BaOSZn in Cmcm, no. 63 / GGA-PBE / mean atomic volume 19.9 Å3/atom [observed: volume = 19.47 Å³/atom (240 K, diffraction)]
hcp Cd / RPBE / mean atomic volume 24.3 Å3/atom [observed: volume = 21.59 Å³/atom (diffraction)]
N$_2$O$_6$Sr in Pa$\bar{3}$, no. 205 / r2SCAN+D3 / mean atomic volume 12.8 Å3/atom [observed: volume = 13.09 Å³/atom (diffraction)]
Ge$_3$NaP$_3$ in Pmc2$_1$, no. 26 / GGA-PBEsol / mean atomic volume 22.3 Å3/atom [observed: volume = 22.51 Å³/atom (93 K, diffraction)]
Bi$_6$Cu$_3$IS$_{10}$ in Pnma, no. 62 / optB86b-vdW / mean atomic volume 23.8 Å3/atom [observed: volume = 23.98 Å³/atom (296 K, diffraction)]
LaVI5O16 in P21/c / GGA-PBE / mean atomic volume 16.2 Å3/atom [observed: volume = 15.52 Å³/atom (293 K, diffraction)]
LaPd2As2 in I4/mmm / r2SCAN+D3 / mean atomic volume 19.2 Å3/atom
HfO$_3$Pb in Pbam, no. 55 / r²SCAN / mean atomic volume 14.1 Å3/atom [observed: volume = 14.12 Å³/atom (diffraction)]
Li$_2$SO$_4$·H$_2$O in P2$_1$, no. 4 / revPBE / mean atomic volume 11.5 Å3/atom [observed: volume = 10.33 Å³/atom (diffraction)]
demicheleite-(Br) (BiSBr) in Pnma / r2SCAN+D3 / mean atomic volume 27.5 Å3/atom [observed: volume = 26.00 Å³/atom (diffraction)]
wulfenite (MoO$_4$Pb) / rev-vdW-DF2 / mean atomic volume 15.1 Å3/atom [observed: volume = 14.90 Å³/atom (diffraction)]
tetragonal BaO$_3$Ti / MS2 / mean atomic volume 12.8 Å3/atom [observed: volume = 12.86 Å³/atom (diffraction)]